Calculated properties

compound, space group, case, method, result, observed
F4FeLi, "I41md, tetragonal", -, HSE06, theoretical minimum direct band gap 5.21 eV, -
CoMnF4, Cmmm, -, HSE06, volume 12.5 Å3/atom, -
Cr2MnSe4, "Fd-3m, cubic", -, HSE06, volume 21.8 Å3/atom, -
FrRbAl2F8, P4/mmm, -, r²SCAN, volumetric mass density 4.76 g/cm³; energy relative to competing phases 52 meV atom⁻¹, -
KO10Sr2Ta3, "P4/mmm, tetragonal", -, HSE06, net magnetic moment μ 0.00 μB per atom, -
CdF4Fe, "I41/a, tetragonal", -, r2SCAN+U, theoretical E_gap 1.58 eV, -
Cl9Li3Lu2, "P1, triclinic", wavelength: 1064, "crystal optics for second-harmonic generation (r2SCAN+rVV10's bands, shifted to HSE06's gap)", optical anisotropy Δn (1064 nm) 0.009; shortest phase-matching SHG output wavelength 917 nm, -
CoCsO2, "I-42d, tetragonal", -, "r2SCAN+U fit to orders, Monte Carlo", Néel temperature TN from a fit to the energies of magnetic orderings 711 K, CoCsO2 (Cmce): Néel temperature 423.7 K (by muon-spin relaxation)
Li2O6PV, "Pna21, orthorhombic", -, r2SCAN+U, "oxidative stability limit versus lithium 4.15 V; Qox (first step, Li extraction) 279 mAh/g; first-step Li uptake capacity 47 mAh/g", -
Ba2O6PbTe, "I4/m, tetragonal", -, HSE06, theoretical E_gap 2.99 eV, -
strontium metaniobate, "P63/m, hexagonal", -, r²SCAN, volumetric mass density 4.69 g/cm³; energy relative to competing phases 32 meV atom⁻¹; energy of cohesion 6.62 eV/atom, SrNb2O6 (P21/c): density 5.174 g/cm³ (from XRD lattice parameters)
LiVWO6, Ama2, -, PBE, volumetric mass density 1.69 g/cm³; energy relative to competing phases 58 meV atom⁻¹; energy of cohesion 6.03 eV/atom, -
anhydrous magnesium perchlorate, "R-3, rhombohedral", -, r²SCAN, volumetric mass density 2.47 g/cm³; energy relative to competing phases 80 meV atom⁻¹; energy of cohesion 2.99 eV/atom, Mg(ClO4)2 (P21/c): density 2.6 g/cm³ (298 K)
FrSbSr, "P4/nmm, tetragonal", -, the RPA on the volume (on PBEsol's orbitals), equilibrium volume V0 within the random phase approximation (RPA) 47.50 Å3/atom, -
Ce2NCl3, Ibam, -, r²SCAN, volumetric mass density 4.62 g/cm³; energy relative to competing phases -50 meV atom⁻¹; energy of cohesion 5.25 eV/atom, -
K2LiInF6, P-3m1, -, PBE0, volume 16.1 Å3/atom, -